Task: estimate the PET-OMat-S (machine-learned potential) result for PdNi3Ge2Si2 in Pm.
Answer: formation energy -0.37 eV atom⁻¹

Task: estimate the DFT-PBEsol result for RbAuSe in Cmcm (+3% biaxial strain in the (001) plane).
Answer: average high-frequency dielectric constant 4.723 and directionally averaged long-wavelength refractive index 2.173

Q: What does DFT-PBE give for Cu3CSe in Pmmm?
A: The unit-cell edge length a is 2.791 Å, the b-axis lattice constant is 3.845 Å, the lattice constant c is 6.531 Å, the theoretical density is 6.673 g/cm³ and the average nearest-neighbor distance is 2.103 Å.

Q: What does DFT-PBE give for InAlO3 in R3c (biaxial ε∥ = +2.25%, (0001) plane)?
A: The calculated smallest valence-to-conduction band gap at the same k-point is 2.269 eV.

Task: estimate the DFT-PBEsol result for Zn2SiGeN4 in Pc (+1% biaxial strain in the (001) plane).
Answer: maximum distance from Zn to its first-shell neighbors 2.055 Å and ε⊥ (normal to the (001) plane) -0.679 %

Task: estimate the HSE06@PBE result for a two-dimensional (2D) nanosheet of SnHgSe2.
Answer: calculated band gap Eg 2.02 eV

As measured, TiCu (P4/nmm) has a formation enthalpy of -22.25 kJ/mol (calorimetry).
Q: What does DFT-PBE give for TiCu in R-3m?
A: The formation energy is 0.11 eV atom⁻¹.

Q: What does DFT-PBE give for Mg2YPO6 in Cc?
A: The theoretical density is 3.781 g/cm³, the average nearest-neighbor distance is 1.822 Å, the unit-cell edge length a is 10.89 Å, the b-axis lattice constant is 8.030 Å, the lattice constant c is 5.707 Å and the cell angle beta (conventional cell) is 111.4 °.

As measured, LiAlO2 (P41212) has a volume of 10.43 Å³/atom (345 K, diffraction).
Q: What does DFT (r2SCAN) give for γ-LiAlO2?
A: The volume is 10.4 Å3/atom.

In the lab, CsH (Fm-3m) shows a bulk modulus of 7.6 GPa (X-ray diffraction).
Task: estimate the PET-OMAD-S (machine-learned potential) result for rock-salt CsH.
Answer: bulk elastic modulus 9 GPa

Task: estimate the DFT-PBEsol result for LiCaSb in P4/nmm.
Answer: unit-cell edge length a 4.480 Å, lattice constant c 7.287 Å, theoretical density 3.833 g/cm³, average nearest-neighbor distance 2.938 Å, d_min(Li–first shell) 2.825 Å and maximum distance from Li to its first-shell neighbors 3.283 Å

Task: estimate the B3LYP result for RbKNb2O6 in P4/mmm.
Answer: calculated smallest valence-to-conduction band gap at the same k-point 3.193 eV

Q: What does DFT-PBE give for HfTiPtSe6 in P3m1 (remark: doubtful: it includes the strain energy of another functional's geometry)?
A: The formation energy is -0.94 eV atom⁻¹.

In the lab, unstrained Cd2ZnSe3 (alloy, P63mc) shows a band gap of 1.99 eV (295 K, photoluminescence).
Task: estimate the HSE06@PBE result for Cd2ZnSe3 in P3m1 ((11-20) in-plane biaxial strain of +1.5%, no out-of-plane cell relaxation).
Answer: calculated band gap Eg 1.39 eV

Task: estimate the PBE+D3 result for Cd3HgSe2Te2 in Pmm2 (biaxial ε∥ = -1%, (001) plane).
Answer: calculated smallest valence-to-conduction band gap at the same k-point 0.176 eV

Task: estimate the DFT-PBEsol result for TiCo6Si6 in P6/mmm (with the lattice vectors of TiCo6Ge6).
Answer: average nearest-neighbor distance 2.413 Å and mean radius of the first coordination shell around the silicon site 2.452 Å